Relaxed structures from a DFT study of N on Se's site in Sb2Se3 (Pnma)

They can include metastable forms and reference structures, such as a clean host or a free molecule. Learned potentials proposed many of the starting structures, and made any amorphous part.

A periodic cell (NSb24Se35, charge -1), relaxed in r2SCAN+rVV10 with forces of up to 0.11 eV/Å left:
60
Lattice="0 0 -11.609 0 -11.9659 0 -12.0115 0 0" pbc="T T T"
Sb -4.26 -8.96 -11.159
Sb -4.253 -4.972 -11.171
Sb -4.26 -0.986 -11.158
Se -10.457 -9.02 -10.956
Se -10.427 -5.018 -11.049
Se -10.438 -1.011 -10.958
Se -6.65 -8.979 -10.102
Se -6.64 -4.988 -10.142
Se -6.651 -0.995 -10.103
Sb -11.65 -11 -9.603
Sb -11.522 -3.047 -9.554
Sb -11.53 -6.983 -9.542
Se -3.463 -6.971 -9.358
Se -3.464 -2.991 -9.356
Se -3.474 -10.962 -9.338
Se -9.537 -10.985 -7.977
Se -9.434 -7.006 -7.993
Se -9.433 -3.001 -7.995
Sb -5.654 -10.94 -7.807
Sb -5.644 -6.961 -7.777
Sb -5.648 -2.954 -7.777
Se -0.686 -8.859 -7.379
Se -0.691 -1.115 -7.375
Se -0.604 -4.989 -7.263
Se -4.484 -8.946 -6.425
Se -4.455 -4.952 -6.441
Se -4.486 -0.964 -6.425
Sb -10.18 -5.001 -6.34
Sb -10.526 -9.316 -5.973
Sb -10.533 -0.686 -5.959
Sb -1.563 -10.963 -5.57
Sb -1.742 -6.978 -5.32
Sb -1.747 -2.988 -5.32
Se -7.584 -11.011 -5.171
Se -7.542 -7.015 -5.171
Se -7.532 -3.038 -5.175
N -11.547 -10.977 -5.076
Se -11.417 -6.984 -4.207
Se -11.419 -2.979 -4.207
Sb -6.379 -9.015 -3.823
Sb -6.338 -5.024 -3.842
Sb -6.376 -1.029 -3.822
Se -2.41 -9.086 -3.631
Se -2.414 -0.871 -3.638
Se -2.552 -4.984 -3.516
Se -8.552 -8.983 -2.26
Se -8.515 -5 -2.266
Se -8.551 -1.007 -2.262
Sb -0.331 -8.986 -1.963
Sb -0.341 -4.961 -2.034
Sb -0.343 -0.935 -1.963
Se -5.36 -10.973 -1.494
Se -5.355 -6.996 -1.497
Se -5.359 -2.982 -1.495
Se -1.501 -7.03 -0.663
Se -1.52 -2.878 -0.673
Se -1.577 -10.932 -0.565
Sb -7.756 -3.022 -0.45
Sb -7.75 -10.988 -0.449
Sb -7.747 -6.989 -0.444

A periodic cell (NSb24Se35, charge +1), relaxed in r2SCAN+rVV10 with forces of up to 0.12 eV/Å left:
60
Lattice="0 0 -11.609 0 -11.9659 0 -12.0115 0 0" pbc="T T T"
Sb -4.276 -9.029 -11.309
Sb -4.306 -5.064 -11.287
Sb -4.3 -1.069 -11.325
Se -10.49 -5.003 -10.861
Se -10.432 -1.108 -10.935
Se -10.48 -9.008 -10.822
Se -6.708 -5.061 -10.288
Se -6.656 -1.106 -10.253
Se -6.648 -9.058 -10.247
Sb -11.793 -11.014 -9.497
Se -3.44 -11.045 -9.541
Sb -11.87 -6.955 -9.501
Se -3.5 -7.037 -9.491
Sb -11.735 -3.053 -9.538
Se -3.477 -3.082 -9.493
Se -9.479 -11.022 -8.193
Se -9.59 -7.049 -8.053
Se -9.506 -3.006 -8.036
Sb -5.618 -11.039 -7.915
Sb -5.689 -7.003 -7.907
Sb -5.586 -3 -7.865
Se -0.728 -9.095 -7.529
Se -0.688 -4.929 -7.338
Se -0.6 -0.873 -7.234
Se -4.496 -9 -6.597
Sb -10.386 -9.019 -6.475
Se -4.469 -5.038 -6.518
Se -4.376 -1.029 -6.541
Sb -10.177 -1.08 -6.352
Sb -10.395 -5.028 -6.14
Se -7.489 -11.099 -5.397
Sb -1.668 -2.631 -5.378
Se -7.564 -7.115 -5.338
Sb -2.016 -6.862 -5.272
Se -7.526 -3.087 -5.3
Se -11.549 -7.065 -4.452
Se -11.313 -2.969 -4.347
Sb -0.943 -10.413 -4.052
Sb -6.268 -9.097 -4.126
Sb -6.416 -5.109 -3.924
Sb -6.339 -1.105 -3.95
Se -2.869 -8.825 -3.593
Se -2.552 -4.891 -3.548
Se -2.274 -0.654 -3.529
Se -8.484 -9.118 -2.433
Se -8.608 -5.093 -2.38
Se -8.54 -1.049 -2.415
N -0.225 -10.202 -2.049
Sb -0.386 -4.976 -1.982
Se -5.395 -3.078 -1.685
Se -5.366 -11.049 -1.628
Sb -11.374 -8.361 -1.619
Se -5.39 -7.057 -1.647
Sb -0.078 -1.06 -1.546
Se -1.361 -10.877 -0.667
Sb -7.763 -11.062 -0.614
Sb -7.749 -7.076 -0.574
Se -1.467 -6.982 -0.618
Sb -7.764 -3.087 -0.589
Se -1.563 -3.013 -0.647

A periodic cell (NSb24Se35, charge -1), relaxed in r2SCAN+rVV10 with forces of up to 0.14 eV/Å left:
60
Lattice="0 0 -11.609 0 -11.9659 0 -12.0115 0 0" pbc="T T T"
Sb -4.242 -8.964 -11.194
Sb -4.252 -4.972 -11.186
Sb -4.246 -0.979 -11.19
Se -10.418 -5.02 -11
Se -10.397 -9.067 -10.851
Se -10.398 -0.962 -10.863
Se -6.631 -8.969 -10.135
Se -6.636 -4.986 -10.128
Se -6.64 -1.004 -10.135
Sb -11.596 -3.012 -9.652
Sb -11.588 -7.016 -9.633
Se -3.459 -10.962 -9.369
Se -3.455 -6.971 -9.375
Se -3.457 -2.984 -9.376
Sb -11.526 -10.994 -9.297
Se -9.462 -7.006 -8.051
Se -9.471 -2.981 -8.06
N -10.089 -10.99 -7.777
Sb -5.634 -10.939 -7.813
Sb -5.63 -6.946 -7.807
Sb -5.63 -2.968 -7.803
Se -0.709 -8.934 -7.3
Se -0.619 -4.976 -7.278
Se -0.731 -1.028 -7.299
Sb -10.237 -9.289 -6.51
Sb -10.255 -0.728 -6.51
Se -4.482 -8.951 -6.434
Se -4.449 -4.953 -6.448
Se -4.482 -0.958 -6.434
Sb -10.267 -4.995 -6.206
Sb -1.763 -10.948 -5.36
Sb -1.697 -6.953 -5.353
Sb -1.702 -2.973 -5.341
Se -7.603 -11.015 -5.222
Se -7.554 -7.005 -5.19
Se -7.546 -3.035 -5.193
Se -11.399 -10.959 -4.323
Se -11.348 -6.987 -4.3
Se -11.348 -2.97 -4.302
Sb -6.421 -9.011 -3.846
Sb -6.366 -5.017 -3.832
Sb -6.41 -1.031 -3.839
Se -2.517 -8.943 -3.543
Se -2.497 -4.972 -3.526
Se -2.503 -0.993 -3.532
Se -8.578 -8.988 -2.252
Se -8.533 -4.994 -2.263
Se -8.569 -1.001 -2.255
Sb -0.288 -4.959 -2.059
Sb -0.364 -8.968 -1.978
Sb -0.341 -0.939 -1.964
Se -5.361 -10.969 -1.508
Se -5.369 -6.995 -1.515
Se -5.372 -2.983 -1.514
Se -1.542 -10.932 -0.617
Se -1.477 -6.949 -0.622
Se -1.468 -2.946 -0.618
Sb -7.748 -10.988 -0.448
Sb -7.758 -7.011 -0.449
Sb -7.759 -2.998 -0.443

A periodic cell (NSb24Se35, charge +1), relaxed in r2SCAN+rVV10 with forces of up to 0.28 eV/Å left:
60
Lattice="0 0 -11.609 0 -11.9659 0 -12.0115 0 0" pbc="T T T"
Sb -4.242 -8.954 -11.161
Sb -4.216 -4.941 -11.163
Sb -4.252 -0.956 -11.19
Se -10.464 -5.026 -10.945
Se -10.453 -1.048 -10.805
Se -10.307 -9.094 -10.517
Se -6.604 -8.933 -10.091
Se -6.596 -4.961 -10.079
Se -6.623 -0.985 -10.107
Sb -11.864 -6.956 -9.676
Sb -11.694 -3.05 -9.602
Sb -11.887 -11.165 -9.536
Se -3.467 -10.948 -9.351
Se -3.424 -2.958 -9.354
Se -3.429 -6.954 -9.343
N -10.154 -10.118 -8.926
Se -9.556 -6.935 -8.122
Se -9.503 -3.135 -7.985
Sb -5.627 -10.927 -7.766
Sb -5.589 -6.917 -7.777
Sb -5.592 -2.947 -7.814
Se -0.824 -8.941 -7.359
Se -0.511 -0.921 -7.276
Se -0.655 -5.01 -7.213
Sb -10.269 -9.194 -6.999
Se -4.491 -8.942 -6.367
Se -4.446 -4.912 -6.389
Se -4.45 -0.936 -6.408
Sb -10.286 -5.196 -6.139
Sb -10.204 -1.339 -6.122
Sb -1.734 -6.98 -5.378
Sb -1.737 -10.989 -5.299
Sb -1.782 -3.054 -5.307
Se -7.639 -11.003 -5.221
Se -7.579 -6.992 -5.183
Se -7.556 -2.988 -5.178
Se -11.352 -7.131 -4.373
Se -11.29 -2.992 -4.358
Se -11.412 -10.979 -4.161
Sb -6.462 -9.014 -3.872
Sb -6.403 -0.976 -3.86
Sb -6.393 -5.02 -3.791
Se -2.508 -8.963 -3.518
Se -2.415 -4.95 -3.519
Se -2.491 -1.057 -3.503
Sb -0.258 -9.088 -2.202
Se -8.596 -8.962 -2.197
Se -8.546 -4.973 -2.224
Se -8.546 -0.983 -2.211
Sb -0.303 -0.971 -1.978
Sb -0.242 -5 -1.827
Se -5.358 -10.936 -1.47
Se -5.34 -6.953 -1.524
Se -5.346 -2.977 -1.491
Se -1.485 -10.957 -0.69
Se -1.442 -6.969 -0.605
Se -1.493 -3.01 -0.556
Sb -7.741 -10.968 -0.431
Sb -7.701 -6.969 -0.437
Sb -7.711 -2.977 -0.411

A periodic cell (NSb24Se35, atomic moments summing to 0.6 μB), relaxed in r2SCAN+rVV10 with forces of up to 0.44 eV/Å left:
60
Lattice="0 0 -11.609 0 -11.9659 0 -12.0115 0 0" pbc="T T T"
Sb -4.261 -8.945 -11.208
Sb -4.242 -4.96 -11.211
Sb -4.273 -0.969 -11.198
Se -10.481 -5.058 -10.946
Se -10.426 -0.983 -10.886
Se -10.4 -9.125 -10.801
Se -6.669 -4.947 -10.222
Sb -0.025 -11.031 -10.085
Se -6.646 -8.944 -10.142
Se -6.65 -0.985 -10.119
Sb -11.635 -3.039 -9.61
Sb -11.627 -7.053 -9.548
Se -3.442 -10.942 -9.41
Se -3.484 -6.917 -9.41
Se -3.466 -2.991 -9.399
Se -9.463 -2.982 -8.059
Se -9.447 -7.051 -8.023
Sb -5.651 -10.909 -7.864
Sb -5.621 -6.931 -7.761
Sb -5.617 -2.931 -7.799
Se -0.586 -4.998 -7.279
Se -0.556 -9.069 -7.226
Se -0.575 -0.946 -7.232
N -9.368 -11.034 -6.945
Se -4.44 -8.927 -6.473
Se -4.48 -0.922 -6.462
Sb -10.166 -5.023 -6.366
Se -4.437 -4.927 -6.438
Sb -10.206 -0.856 -6.169
Sb -10.192 -9.246 -6.127
Se -7.768 -10.977 -5.649
Sb -1.747 -10.986 -5.421
Sb -1.7 -6.991 -5.335
Sb -1.722 -2.984 -5.312
Se -7.49 -6.978 -5.192
Se -7.526 -3.032 -5.218
Se -11.445 -10.99 -4.176
Se -11.4 -6.973 -4.166
Se -11.419 -3.024 -4.147
Sb -6.324 -4.986 -3.851
Sb -6.512 -0.96 -3.887
Sb -6.408 -9.006 -3.814
Se -2.519 -8.979 -3.536
Se -2.552 -5.003 -3.539
Se -2.541 -1.005 -3.532
Se -8.574 -8.993 -2.289
Se -8.532 -4.976 -2.285
Se -8.629 -0.919 -2.306
Sb -0.314 -8.848 -2.095
Sb -0.311 -1.135 -2.096
Sb -0.36 -4.988 -2.011
Se -5.38 -6.993 -1.571
Se -5.406 -2.879 -1.607
Se -5.354 -10.946 -1.514
Se -1.539 -10.952 -0.702
Se -1.516 -6.976 -0.589
Se -1.517 -2.981 -0.588
Sb -7.74 -10.943 -0.462
Sb -7.743 -6.944 -0.471
Sb -7.759 -2.99 -0.511

A periodic cell (NSb24Se35, charge -1), relaxed in r2SCAN+rVV10 with forces of up to 0.13 eV/Å left:
60
Lattice="0 0 -11.609 0 -11.9659 0 -12.0115 0 0" pbc="T T T"
Sb -4.359 -4.991 -11.335
Sb -4.246 -0.931 -11.063
Se -10.475 -8.998 -10.961
Sb -4.264 -9.038 -11.044
Se -10.492 -5.019 -10.973
Se -10.47 -1.038 -10.96
Se -6.715 -8.952 -10.183
Se -6.718 -4.986 -10.229
Se -6.704 -1.053 -10.206
Sb -11.665 -10.998 -9.613
Sb -11.705 -7.006 -9.629
Sb -11.696 -3.018 -9.626
Se -3.504 -6.966 -9.383
Se -3.498 -3.008 -9.4
Se -3.665 -10.987 -9.296
Se -9.54 -6.985 -8.054
Se -9.527 -3.003 -8.054
Se -9.477 -10.978 -8.035
Sb -5.675 -6.96 -7.805
Sb -5.649 -2.955 -7.802
Se -0.633 -8.974 -7.282
Se -0.64 -4.983 -7.267
Se -0.621 -0.992 -7.27
Sb -6.054 -10.948 -6.938
Se -4.493 -4.955 -6.474
Se -4.4 -1.005 -6.451
Se -4.432 -8.9 -6.44
Sb -10.254 -8.957 -6.239
Sb -10.249 -5.003 -6.219
Sb -10.238 -1.041 -6.238
Sb -1.717 -10.947 -5.329
Se -7.549 -7.128 -5.264
Sb -1.756 -6.957 -5.342
Sb -1.741 -2.981 -5.341
Se -7.546 -2.91 -5.259
N -6.742 -10.985 -4.946
Se -11.36 -10.965 -4.269
Se -11.368 -6.978 -4.323
Se -11.358 -2.991 -4.313
Sb -6.325 -9.197 -3.892
Sb -6.478 -5.009 -3.868
Sb -6.32 -0.81 -3.898
Se -2.486 -8.962 -3.525
Se -2.503 -4.974 -3.541
Se -2.481 -0.982 -3.526
Se -8.548 -9.096 -2.384
Se -8.638 -5.004 -2.357
Se -8.552 -0.913 -2.386
Sb -0.31 -8.944 -1.964
Sb -0.306 -0.958 -1.971
Sb -0.324 -4.955 -1.942
Se -5.384 -6.955 -1.606
Se -5.377 -3.04 -1.626
Se -5.369 -10.977 -1.511
Se -1.496 -10.926 -0.61
Se -1.541 -6.938 -0.628
Se -1.528 -2.955 -0.629
Sb -7.76 -11.003 -0.493
Sb -7.745 -7.056 -0.545
Sb -7.735 -2.955 -0.541

A periodic cell (NSb24Se35, charge +1), relaxed in r2SCAN+rVV10 with forces of up to 0.46 eV/Å left:
60
Lattice="0 0 -11.609 0 -11.9659 0 -12.0115 0 0" pbc="T T T"
Sb -4.326 -4.967 -11.264
Sb -4.301 -0.995 -11.267
Sb -4.295 -8.925 -11.242
Se -10.533 -5.043 -10.886
Se -10.463 -0.983 -10.879
Se -10.444 -9.115 -10.795
Se -6.663 -8.96 -10.153
Se -6.71 -4.975 -10.21
Se -6.658 -0.988 -10.151
Sb -0.05 -11.026 -10.082
Sb -11.721 -3 -9.583
Se -3.333 -10.948 -9.514
Sb -11.72 -7.069 -9.53
Se -3.514 -6.969 -9.402
Se -3.502 -2.975 -9.421
Sb -5.583 -10.962 -8.072
Se -9.51 -7.049 -8.002
Se -9.515 -2.962 -8.026
Sb -5.673 -6.967 -7.824
Sb -5.655 -2.963 -7.837
Se -0.619 -4.992 -7.286
Se -0.523 -9.03 -7.198
Se -0.527 -0.943 -7.202
Se -8.159 -10.944 -6.623
Se -4.581 -9.003 -6.46
Se -4.567 -0.933 -6.465
Se -4.514 -4.958 -6.441
Sb -10.192 -4.996 -6.349
Sb -10.243 -1.168 -5.962
Sb -10.236 -8.834 -5.938
Sb -1.719 -10.951 -5.411
Sb -1.77 -6.943 -5.373
Sb -1.778 -2.953 -5.377
Se -7.605 -7.067 -5.226
Se -7.595 -2.958 -5.237
N -7.336 -10.986 -4.905
Se -11.411 -3.06 -4.25
Se -11.401 -10.972 -4.19
Se -11.407 -6.9 -4.248
Sb -6.49 -9.228 -4.046
Sb -6.51 -0.784 -4.045
Sb -6.439 -5.004 -3.86
Se -2.508 -8.955 -3.556
Se -2.5 -4.97 -3.555
Se -2.495 -1.004 -3.55
Se -8.623 -9.001 -2.338
Se -8.626 -4.984 -2.296
Se -8.63 -0.968 -2.326
Sb -0.299 -8.873 -2.117
Sb -0.268 -1.075 -2.104
Sb -0.382 -4.973 -1.85
Se -5.4 -10.953 -1.577
Se -5.414 -6.96 -1.592
Se -5.412 -2.983 -1.593
Se -1.5 -10.953 -0.77
Sb -7.809 -10.97 -0.575
Se -1.552 -6.985 -0.6
Se -1.537 -2.941 -0.584
Sb -7.791 -6.992 -0.541
Sb -7.78 -2.998 -0.523

A periodic cell (NSb24Se35, charge +3), relaxed in r2SCAN+rVV10 with forces of up to 0.25 eV/Å left:
60
Lattice="0 0 -11.609 0 -11.9659 0 -12.0115 0 0" pbc="T T T"
Sb -4.217 -9.123 -11.181
Sb -4.283 -1.229 -11.153
Sb -4.303 -5.158 -11.098
Se -10.42 -8.931 -10.972
Se -10.465 -4.934 -10.98
Se -10.448 -0.972 -11.029
Se -6.904 -5.171 -10.272
Se -6.736 -9.161 -10.216
Se -6.652 -1.131 -9.975
Sb -11.574 -10.917 -9.628
Sb -11.612 -6.947 -9.585
Sb -11.649 -2.926 -9.635
Se -3.557 -11.059 -9.293
Se -3.687 -7.126 -9.292
Se -3.626 -3.261 -9.283
Sb -5.829 -11.111 -8.034
Se -9.45 -10.904 -7.957
Se -9.501 -6.912 -7.961
Se -9.528 -2.893 -7.987
Sb -5.837 -3.165 -7.664
Sb -5.84 -7.062 -7.554
Se -0.648 -8.893 -7.277
Se -0.674 -0.903 -7.27
Se -0.636 -4.901 -7.24
Se -4.519 -1.096 -6.538
Se -4.586 -9.078 -6.417
Se -4.525 -5.104 -6.356
Sb -10.31 -8.895 -6.17
Sb -10.27 -4.884 -6.185
Sb -10.329 -0.901 -6.196
Sb -1.813 -10.844 -5.389
Sb -1.727 -2.906 -5.36
Sb -1.742 -6.85 -5.34
Se -7.494 -7.136 -5.061
Se -7.476 -2.984 -5.079
N -6.8 -11.121 -4.671
Se -11.498 -10.885 -4.296
Se -11.389 -2.9 -4.255
Se -11.397 -6.906 -4.248
Sb -5.763 -0.933 -4.105
Sb -6.03 -9.184 -4.006
Sb -6.285 -5.027 -3.855
Se -8.342 -11.486 -3.725
Se -2.578 -0.892 -3.563
Se -2.563 -8.887 -3.537
Se -2.548 -4.894 -3.536
Se -8.493 -9.368 -2.385
Se -8.527 -5.076 -2.28
Sb -0.407 -4.898 -1.955
Sb -0.423 -8.876 -1.928
Sb -0.455 -0.897 -1.878
Se -5.299 -7.161 -1.61
Se -5.255 -11.157 -1.403
Se -5.388 -3.089 -1.405
Sb -7.668 -7.1 -0.65
Se -1.605 -2.898 -0.565
Se -1.585 -10.841 -0.504
Se -1.568 -6.864 -0.546
Sb -7.767 -3.279 -0.37
Sb -7.605 -11.056 -0.332

A periodic cell (NSb24Se35, charge +2, atomic moments summing to 0.7 μB), relaxed in r2SCAN+rVV10 with forces of up to 0.53 eV/Å left:
60
Lattice="0 0 -11.609 0 -11.9659 0 -12.0115 0 0" pbc="T T T"
Sb -4.288 -8.907 -11.212
Sb -4.321 -4.97 -11.221
Sb -4.299 -1.022 -11.244
Se -10.54 -5.031 -10.897
Se -10.478 -0.971 -10.913
Se -10.445 -9.107 -10.826
Se -6.718 -4.982 -10.181
Sb -0.045 -11.014 -10.102
Se -6.65 -8.979 -10.113
Se -6.655 -0.983 -10.129
Sb -11.737 -7.065 -9.559
Sb -11.74 -2.987 -9.602
Se -3.336 -10.958 -9.489
Se -3.506 -6.968 -9.373
Se -3.506 -2.975 -9.391
Se -9.517 -2.956 -8.06
Sb -5.553 -10.951 -8.029
Se -9.514 -7.046 -8.037
Sb -5.686 -6.966 -7.808
Sb -5.675 -2.958 -7.815
Se -0.627 -4.987 -7.318
Se -0.583 -9.015 -7.233
Se -0.578 -0.948 -7.241
Se -7.968 -10.949 -6.512
Se -4.571 -9.011 -6.446
Sb -10.191 -4.994 -6.393
Se -4.522 -4.954 -6.431
Se -4.57 -0.92 -6.438
Sb -10.312 -8.779 -5.982
Sb -10.302 -1.205 -6.018
Sb -1.735 -10.954 -5.413
Sb -1.778 -6.941 -5.408
Sb -1.785 -2.966 -5.405
Se -7.601 -7.076 -5.224
Se -7.604 -2.96 -5.207
N -7.251 -10.992 -4.8
Se -11.379 -6.918 -4.311
Se -11.379 -3.028 -4.316
Se -11.419 -10.965 -4.2
Sb -6.435 -0.838 -3.953
Sb -6.432 -9.178 -3.941
Sb -6.453 -5.016 -3.872
Se -2.508 -8.944 -3.571
Se -2.442 -4.968 -3.574
Se -2.507 -1.019 -3.568
Se -8.603 -9.021 -2.333
Se -8.624 -4.995 -2.276
Se -8.602 -0.96 -2.325
Sb -0.309 -8.891 -2.122
Sb -0.287 -1.054 -2.119
Sb -0.355 -4.97 -1.809
Se -5.401 -10.959 -1.568
Se -5.403 -6.97 -1.561
Se -5.402 -2.995 -1.558
Se -1.523 -10.945 -0.78
Se -1.555 -6.971 -0.608
Se -1.537 -2.954 -0.589
Sb -7.799 -10.984 -0.542
Sb -7.784 -6.989 -0.527
Sb -7.773 -3.013 -0.507

A periodic cell (NSb24Se35, charge +5), relaxed in r2SCAN+rVV10:
60
Lattice="0 0 -11.609 0 -11.9659 0 -12.0115 0 0" pbc="T T T"
Sb -4.297 -8.914 -11.215
Sb -4.311 -0.99 -11.237
Se -10.544 -8.992 -10.988
Sb -4.271 -4.947 -11.038
Se -10.525 -1.064 -10.991
Se -10.508 -5.012 -10.851
Se -6.836 -4.993 -10.287
Se -6.72 -8.931 -10.174
Se -6.727 -0.998 -10.181
Sb -11.718 -10.996 -9.629
Sb -11.788 -6.984 -9.585
Sb -11.789 -3.041 -9.599
Se -3.605 -10.944 -9.379
Se -3.615 -6.928 -9.338
Se -3.639 -2.99 -9.348
Se -9.468 -10.996 -8.114
Sb -5.844 -10.925 -8.022
Se -9.581 -7.085 -8.023
Se -9.592 -2.951 -8.031
Sb -5.834 -6.894 -7.649
Sb -5.854 -2.98 -7.62
Se -0.716 -9.067 -7.264
Se -0.677 -5.007 -7.291
Se -0.713 -0.907 -7.205
Se -4.65 -8.978 -6.469
Sb -10.293 -9.005 -6.41
Se -4.533 -4.924 -6.403
Sb -10.275 -1.059 -6.362
Se -4.687 -0.885 -6.443
Sb -10.399 -5.024 -6.066
Sb -2.276 -10.973 -5.534
Sb -1.803 -7.004 -5.333
Sb -1.798 -2.953 -5.337
Se -7.53 -7.08 -5.192
Se -7.536 -2.936 -5.181
N -7.178 -10.997 -4.663
Se -11.414 -7.001 -4.312
Se -11.398 -3.015 -4.329
Se -8.813 -10.952 -3.982
Sb -6.192 -9.061 -3.916
Sb -6.371 -5.005 -3.874
Sb -6.231 -0.929 -3.878
Se -2.407 -9.11 -3.624
Se -2.38 -0.863 -3.627
Se -2.55 -4.998 -3.534
Se -8.612 -9.027 -2.415
Se -8.59 -0.949 -2.358
Se -8.6 -4.982 -2.317
Sb -0.342 -4.999 -2.109
Sb -0.236 -9.044 -1.732
Se -5.386 -7.029 -1.701
Se -5.367 -2.954 -1.656
Sb -0.203 -0.927 -1.722
Se -5.373 -10.95 -1.476
Se -1.527 -7.041 -0.659
Se -1.53 -2.914 -0.699
Sb -7.687 -6.885 -0.559
Se -1.595 -10.961 -0.493
Sb -7.687 -3.073 -0.548
Sb -7.708 -10.964 -0.309

A periodic cell (NSb24Se35, charge +4, atomic moments summing to 0.6 μB), relaxed in r2SCAN+rVV10 with forces of up to 0.24 eV/Å left:
60
Lattice="0 0 -11.609 0 -11.9659 0 -12.0115 0 0" pbc="T T T"
Sb -4.268 -8.939 -11.127
Sb -4.273 -0.906 -11.063
Se -10.463 -9.087 -10.874
Se -10.508 -5.043 -10.885
Sb -4.113 -4.939 -10.915
Se -10.457 -0.989 -10.917
Se -6.673 -4.945 -10.319
Sb -0.021 -11.02 -10.123
Se -6.632 -8.963 -10.017
Se -6.642 -0.881 -9.92
Sb -11.736 -7.066 -9.576
Sb -11.7 -2.988 -9.577
Se -3.372 -10.919 -9.4
Se -3.506 -6.921 -9.244
Se -3.478 -2.992 -9.231
Se -8.938 -11.139 -7.971
Se -9.52 -7.06 -8.014
Se -9.487 -2.997 -8.01
Sb -5.65 -10.914 -7.944
Sb -5.744 -6.953 -7.643
Sb -5.732 -2.917 -7.641
Se -0.63 -9.048 -7.259
Se -0.63 -5.002 -7.29
Se -0.563 -0.951 -7.249
N -7.531 -10.742 -7.013
Se -4.555 -8.994 -6.473
Sb -10.204 -5.039 -6.361
Se -4.596 -0.86 -6.441
Se -4.501 -4.933 -6.325
Sb -10.356 -8.9 -6.069
Sb -10.294 -1.172 -6.054
Sb -1.767 -10.99 -5.399
Sb -1.766 -6.982 -5.401
Sb -1.736 -3.024 -5.378
Se -7.53 -7.01 -5.099
Se -7.492 -2.971 -5.09
Se -11.348 -7.028 -4.35
Se -11.351 -3.027 -4.284
Se -11.452 -10.992 -4.207
Sb -6.304 -4.999 -3.894
Se -2.548 -8.962 -3.562
Se -2.387 -5.011 -3.563
Se -2.545 -1.053 -3.56
Sb -6.365 -8.843 -3.498
Sb -6.336 -1.125 -3.482
Se -8.588 -4.975 -2.262
Se -8.633 -0.877 -2.264
Se -8.645 -9.04 -2.241
Sb -0.352 -8.921 -2.106
Sb -0.334 -1.086 -2.123
Sb -0.316 -5 -1.782
Se -5.454 -7.091 -1.667
Se -5.459 -2.846 -1.638
Se -5.358 -10.945 -1.384
Se -1.567 -10.96 -0.741
Se -1.549 -6.985 -0.575
Se -1.516 -2.988 -0.573
Sb -7.834 -6.899 -0.471
Sb -7.858 -3.045 -0.522
Sb -7.782 -10.938 -0.351

A periodic cell (NSb24Se35, charge +1), relaxed in r2SCAN+rVV10 with forces of up to 0.12 eV/Å left:
60
Lattice="0 0 -11.609 0 -11.9659 0 -12.0115 0 0" pbc="T T T"
Sb -4.26 -5.033 -11.195
Sb -4.223 -1.097 -11.2
Se -10.52 -9.053 -10.995
Sb -4.426 -8.874 -11.035
Se -10.462 -5.081 -11.023
Se -10.485 -1.077 -11.027
Se -6.64 -1.053 -10.212
Se -6.795 -9.029 -10.057
Se -6.676 -4.934 -10.126
Sb -11.678 -11.067 -9.6
Sb -11.697 -7.043 -9.648
Sb -11.61 -3.074 -9.646
Se -3.443 -3.067 -9.421
Se -3.568 -6.945 -9.325
Se -3.43 -11.404 -9.101
Se -9.499 -11.05 -8.068
Se -9.537 -7.037 -8.065
Se -9.473 -3.056 -8.052
Sb -5.732 -3.008 -8.098
Sb -5.817 -6.923 -7.704
Se -0.624 -9.028 -7.327
Se -0.626 -5.032 -7.278
Se -0.574 -1.046 -7.293
Se -4.259 -0.519 -7.141
Sb -6.282 -10.743 -6.804
Se -4.471 -8.865 -6.526
Se -4.54 -4.91 -6.543
Sb -10.272 -9.025 -6.262
Sb -10.246 -5.085 -6.227
Sb -10.228 -1.088 -6.22
Sb -1.767 -7.007 -5.374
Sb -1.73 -3.05 -5.378
Sb -1.699 -11.003 -5.332
Se -7.393 -2.875 -5.263
Se -7.515 -7.078 -5.229
N -6.559 -10.984 -4.778
Se -11.348 -11.023 -4.273
Se -11.386 -7.054 -4.344
Se -11.373 -3.034 -4.308
Sb -6.337 -4.97 -4.033
Sb -6.169 -9.187 -3.752
Sb -6.236 -0.816 -3.68
Se -2.535 -9.007 -3.561
Se -2.511 -5.023 -3.587
Se -2.574 -1.03 -3.6
Se -8.503 -9.077 -2.355
Se -8.507 -0.94 -2.365
Se -8.457 -5.073 -2.333
Sb -0.339 -5.017 -1.984
Sb -0.423 -0.989 -1.964
Sb -0.406 -9.004 -1.937
Se -5.329 -3.066 -1.564
Se -5.399 -10.964 -1.484
Se -5.297 -7.107 -1.342
Se -1.557 -3.029 -0.654
Se -1.634 -10.971 -0.594
Se -1.581 -6.967 -0.624
Sb -7.817 -7.122 -0.543
Sb -7.718 -3.031 -0.514
Sb -7.805 -11.02 -0.431
